crystal, space group, case, experiment, functional, remark, highest-frequency Γ mode without LO–TO splitting [cm-1]
TaNb₃, "Fm-3m, cubic", cell parameters taken from TaW₃, -, PET-OMat-S (machine-learned potential), without LO-TO splitting, 249
Hf5C2N3, R-3m, -, -, PET-MAD-S 1.6 (machine-learned potential), without LO-TO splitting, 604
IrRu3, Pm-3m, -, -, PBE+D3(BJ), without LO-TO splitting, 165
BaMnGe2, I4/mmm, -, -, PET-OMat-S (machine-learned potential), without LO-TO splitting, 275
Li₂BiSbF₁₂, "P-1, triclinic", -, -, DFT (PBEsol), without LO-TO splitting, 609
rock-salt NaF, "Fm-3m, cubic", biaxially strained by +2% in the (111) plane, unstrained NaF (Fm-3m): highest zone-centre phonon 250.5 cm⁻¹, DFT (PBE), without LO-TO splitting, 215
Ga₄Se₃S, "R3m, rhombohedral", -, "Ga4Se3S (alloy, P-6m2): highest zone-centre phonon 324.9 cm⁻¹ (300 K, Raman scattering)", BLYP+D3(BJ), without LO-TO splitting, 325
GaAlAsSb, "R3m, rhombohedral", -, -, DFT (PBEsol), without LO-TO splitting, 352